PBEsol predicts that ordered Hf0.5Zr0.5C (P4/mmm, #123) (1/1 superlattice) has a calculated density of 9.778 g/cm³, a ⟨d_NN⟩ of 2.319 Å, a lattice constant a of 3.279 Å, a c-axis lattice parameter of 4.638 Å, an avg. distance from Zr to its 6 NNs of 2.319 Å and an avg. distance from Hf to its 6 NNs of 2.319 Å. PBEsol predicts that ordered In0.5Al0.5N (Pmc2_1, #26) has a calculated density of 5.527 g/cm³, a ⟨d_NN⟩ of 1.958 Å, a lattice constant a of 3.295 Å, a unit-cell parameter b of 5.760 Å, a c-axis lattice parameter of 5.376 Å and an average distance from the In site to its 4 nearest neighbors of 2.151 Å. PBEsol gives NbVN2 (P-6m2, #187) a calculated density of 7.464 g/cm³, a ⟨d_NN⟩ of 2.110 Å, a lattice constant a of 2.837 Å, a c-axis lattice parameter of 5.484 Å and an average distance from the Nb site to its 6 nearest neighbors of 2.192 Å. r2SCAN predicts that RbO3F (R3m, #160) has a calculated density of 2.684 g/cm³ and a lattice constant a of 5.522 Å. PBEsol gives cubic BAs a calculated density of 5.212 g/cm³, a ⟨d_NN⟩ of 2.070 Å, a lattice constant a of 4.781 Å and an average distance from the As site to its 4 nearest neighbors of 2.070 Å. When BAs (F-43m) is measured, the density is 5.22 g/cm³ (zincblende, 300 K) and a = 4.777 Å. r2SCAN predicts that NaLiCl2 (P4/mmm) has a calculated density of 2.144 g/cm³, a ⟨d_NN⟩ of 2.692 Å, an avg. distance from Na to its 6 NNs of 2.693 Å and an avg. distance from Li to its 6 NNs of 2.693 Å. PBEsol predicts that Ta2TiC3 (Immm, #71) has a calculated density of 11.60 g/cm³, a ⟨d_NN⟩ of 2.186 Å, a lattice constant a of 3.112 Å, a unit-cell parameter b of 4.399 Å, a c-axis lattice parameter of 9.329 Å and an average distance from the Ta site to its 6 nearest neighbors of 2.206 Å. r2SCAN predicts that Hf2AlNbN4 (I-4m2, #119) has a calculated density of 10.29 g/cm³, a ⟨d_NN⟩ of 2.106 Å, a lattice constant a of 4.433 Å, a c-axis lattice parameter of 8.755 Å and an average distance from the Al site to its 6 nearest neighbors of 2.136 Å. PBEsol predicts that zinc-blende AlAs (F-43m) (+4.5% uniaxial strain along [001]) has a calculated density of 3.636 g/cm³, a ⟨d_NN⟩ of 2.474 Å, a minimum first-shell distance around As of 2.474 Å, a longest As–neighbour distance in the first coordination sphere of 2.474 Å and an average transverse strain of -1.399 %. In experiments on unstrained AlAs (F-43m), the density is 3.7 g/cm³. PBEsol gives RhNiTi2 (P4/mmm, #123) a calculated density of 7.777 g/cm³, a ⟨d_NN⟩ of 2.595 Å, a lattice constant a of 2.950 Å, a c-axis lattice parameter of 6.314 Å and an average distance from the Ti site to its 14 nearest neighbors of 2.789 Å. PBEsol gives Ta (Im-3m) (+1% biaxial strain in the (001) plane) a calculated density of 16.87 g/cm³, a ⟨d_NN⟩ of 2.850 Å, a minimum first-shell distance around Ta of 2.850 Å, a longest Ta–neighbour distance in the first coordination sphere of 2.850 Å and an ε_⊥ (normal to the (001) plane) of -1.226 %. Experimentally, unstrained Ta (cubic, Im-3m) has a density of 16.6 g/cm³. r2SCAN gives YB6 (Pm-3m, #221) ((001) in-plane biaxial strain of +4.5%) a calculated density of 3.437 g/cm³, a ⟨d_NN⟩ of 1.882 Å, a minimum first-shell distance around Y of 3.072 Å, a longest Y–neighbour distance in the first coordination sphere of 3.129 Å and an ε_⊥ (normal to the (001) plane) of -0.528 %. Measurements on unstrained YB6 (Pm-3m) find a density of 3.72 g/cm³ (288 K). PBEsol gives AlB2-type YB2 (P6/mmm, #191) a calculated density of 5.174 g/cm³, a ⟨d_NN⟩ of 2.156 Å, a lattice constant a of 3.274 Å, a c-axis lattice parameter of 3.821 Å and an average distance from the Y site to its 12 nearest neighbors of 2.687 Å. Measurements on YB2 (P6/mmm) find a density of 5.07 g/cm³ (AlB2 type, calculated from lattice constants, X-ray density) and a = 3.304, c = 3.846 Å (diffraction). PBEsol predicts that Rb2NaInF6 (Fm-3m, #225) has a calculated density of 4.296 g/cm³, a ⟨d_NN⟩ of 2.295 Å, a lattice constant a of 8.678 Å and an average distance from the Rb site to its 12 nearest neighbors of 3.070 Å. Experimentally, it has a = 8.674 Å (cubic elpasolite). PBEsol predicts that WVC2 (P-6m2, #187) has a calculated density of 11.08 g/cm³, a ⟨d_NN⟩ of 2.134 Å, a lattice constant a of 2.862 Å, a c-axis lattice parameter of 5.469 Å and an average distance from the V site to its 6 nearest neighbors of 2.122 Å. PBEsol gives Cu3Au-type PtCu3 a calculated density of 12.96 g/cm³, a ⟨d_NN⟩ of 2.595 Å, a lattice constant a of 3.670 Å and an average distance from the Pt site to its 12 nearest neighbors of 2.595 Å. In experiments on it, a = 3.717 Å (cubic). PBEsol predicts that InCl (Cmcm) has a calculated density of 4.527 g/cm³, a ⟨d_NN⟩ of 2.828 Å, a lattice constant a of 4.247 Å, a unit-cell parameter b of 11.89 Å, a c-axis lattice parameter of 4.365 Å and an average distance from the Cl site to its 5 nearest neighbors of 3.043 Å. In the lab, it shows a density of 4.18 g/cm³ (red, 298 K). PBEsol gives L12 Pt3Y (Pm-3m) a calculated density of 16.70 g/cm³, a ⟨d_NN⟩ of 2.872 Å, a lattice constant a of 4.062 Å and an average distance from the Y site to its 12 nearest neighbors of 2.872 Å. Measurements on it find a = 4.076 Å (diffraction). PBEsol gives RhTe (P63/mmc) a calculated density of 9.819 g/cm³, a ⟨d_NN⟩ of 2.705 Å, a lattice constant a of 4.008 Å, a c-axis lattice parameter of 5.604 Å and an average distance from the Rh site to its 6 nearest neighbors of 2.705 Å. As measured, RhTe (P63/mmc) has a = 3.987, c = 5.661 Å (NiAs type, 298 K). PBEsol gives TiAlN2 (P4/mmm, #123) a calculated density of 4.784 g/cm³, a ⟨d_NN⟩ of 2.062 Å, a lattice constant a of 2.916 Å, a c-axis lattice parameter of 4.197 Å and an average distance from the Ti site to its 6 nearest neighbors of 2.074 Å. PBEsol predicts that PtRu2 (P-3m1, #164) has a calculated density of 15.78 g/cm³, a ⟨d_NN⟩ of 2.609 Å, a lattice constant a of 2.696 Å, a c-axis lattice parameter of 6.643 Å and an average distance from the Ru site to its 12 nearest neighbors of 2.684 Å. PBEsol gives antifluorite Rb2Te a calculated density of 3.299 g/cm³, a ⟨d_NN⟩ of 3.654 Å, a lattice constant a of 8.439 Å and an average distance from the Rb site to its 4 nearest neighbors of 3.654 Å. Experimentally, it has a = 8.49 Å (powder). Experimentally, Rb2Te (phase not stated) has a density of 3.62 g/cm³ (pycnometric). r2SCAN predicts that δ-TiH2 ((001) in-plane biaxial strain of +1%) has a calculated density of 3.916 g/cm³, a ⟨d_NN⟩ of 1.902 Å, a minimum first-shell distance around H of 1.902 Å, a longest H–neighbour distance in the first coordination sphere of 1.902 Å and an ε_⊥ (normal to the (001) plane) of -2.946 %. Measurements on unstrained TiH2 (fcc, Fm-3m) find a density of 3.738 g/cm³ (X-ray density). PBEsol predicts that hexagonal LiI has a calculated density of 3.495 g/cm³, a ⟨d_NN⟩ of 2.743 Å, a lattice constant a of 4.496 Å, a c-axis lattice parameter of 7.265 Å and an average distance from the Li site to its 4 nearest neighbors of 2.744 Å. In experiments on LiI (Fm-3m), the density is 4.01 g/cm³ (initial density of shock-compression sample). In experiments on LiI (P63mc), a = 4.514, c = 7.311 Å (film, X-ray diffraction). PBEsol gives HfScN2 (P4/mmm, #123) a calculated density of 9.332 g/cm³, a ⟨d_NN⟩ of 2.232 Å, an avg. distance from Hf to its 6 NNs of 2.236 Å and an avg. distance from Sc to its 6 NNs of 2.236 Å. PBEsol gives Mg3ZnSe4 (Cm) a calculated density of 3.741 g/cm³, a ⟨d_NN⟩ of 2.505 Å, a lattice constant a of 15.29 Å, a unit-cell parameter b of 4.149 Å, a c-axis lattice parameter of 7.203 Å and a ∠(a, c) of the conventional cell of 118.1 °. PBEsol gives alpha-Ti (P6_3/mmc, #194) a calculated density of 4.754 g/cm³, a ⟨d_NN⟩ of 2.842 Å, a lattice constant a of 2.899 Å, a c-axis lattice parameter of 4.595 Å and an average distance from the Ti site to its 12 nearest neighbors of 2.871 Å. Experimentally, Ti (P63/mmc) has a density of 4.508 g/cm³ (α (hcp), 298 K) and a = 2.95, c = 4.67 Å (hcp). PBEsol gives rock-salt SrO (Fm-3m) (-2% biaxial strain in the (001) plane) a calculated density of 5.271 g/cm³, a ⟨d_NN⟩ of 2.510 Å, a minimum first-shell distance around Sr of 2.510 Å, a longest Sr–neighbour distance in the first coordination sphere of 2.590 Å and an ε_⊥ (normal to the (001) plane) of 1.124 %. In the lab, unstrained SrO (cubic, Fm-3m) shows a density of 5.1 g/cm³ (298 K). PBEsol gives Ca3La (Pm-3m, #221) a calculated density of 2.732 g/cm³, a ⟨d_NN⟩ of 3.819 Å, a lattice constant a of 5.401 Å, an avg. distance from Ca to its 12 NNs of 3.819 Å and an avg. distance from La to its 12 NNs of 3.819 Å. PBEsol predicts that TiRhAl2 (P4/mmm) has a calculated density of 5.841 g/cm³, a ⟨d_NN⟩ of 2.739 Å, a lattice constant a of 3.880 Å, a c-axis lattice parameter of 3.866 Å and an average distance from the Rh site to its 12 nearest neighbors of 2.740 Å. r2SCAN gives NaNCSe (R3m, #160) a calculated density of 2.470 g/cm³, a ⟨d_NN⟩ of 1.687 Å, a lattice constant a of 4.191 Å, a c-axis lattice parameter of 16.98 Å and an average Se-site bond length (first coordination sphere) of 1.764 Å. PBEsol gives wurtzite ZnS (P6_3mc, #186) a calculated density of 4.220 g/cm³, a ⟨d_NN⟩ of 2.317 Å, a lattice constant a of 3.779 Å, a c-axis lattice parameter of 6.202 Å and an average distance from the S site to its 4 nearest neighbors of 2.318 Å. In experiments on it, the density is 4.09 g/cm³ (wurtzite 2H, X-ray density) and a = 3.811, c = 6.234 Å (wurtzite, 300 K).